Simulation summary

hexagonal platinum monoboride in P6₃/mmc by optB88-vdW → volume 11.5 Å³ per atom [observed: volume 9.91 Å³/atom (diffraction)]
CdCu3S2Se2 in P3m1 by DFT (PBE) → density of states within about 0.2 eV of the Fermi level 0.751 states/eV per atom
realgar (arsenic(II) sulfide), +3.6% shear strain between [010] and [001] by DFT-LDA → calculated smallest direct gap 1.678 eV
orthorhombic strontium zirconium titanium oxide (Sr₃Zr₂TiO₉) in Cmmm, +2.25% shear strain between [010] and [100] by r2SCAN+SOC → mean electron effective mass 0.75 electron masses
tetragonal NaLaPI in P4/mmm by DFT (PBE) → density 4.371 g/cm³, mean distance to the nearest neighbour 3.022 Å, lattice constant a 4.274 Å, lattice constant c 6.651 Å, mean distance from the P site to its 6 nearest neighbours 3.123 Å
tetragonal thallium chromium manganese chloride (Tl₂CrMnCl₆) in P4/mmm, -3% uniaxial strain along [100] by DFT (PBE) → lattice constant c 10.05 Å, density 4.853 g/cm³, mean distance to the nearest neighbour 2.668 Å, shortest distance from Tl to its first shell of neighbours 3.448 Å, longest distance from Tl to its first shell of neighbours 3.627 Å, mean transverse strain 0.846 %
ScB12 in Fm-3m by rSCAN → calculated band gap 0.00 eV [observed: ScB12 (phase not stated): band gap 0 eV (a metal, no gap)]
ordered W₀.₅Mo₀.₅S₂, 2D sheet by DFT-LDA → lowest optical phonon at the zone centre (negative if imaginary) 146.0 cm⁻¹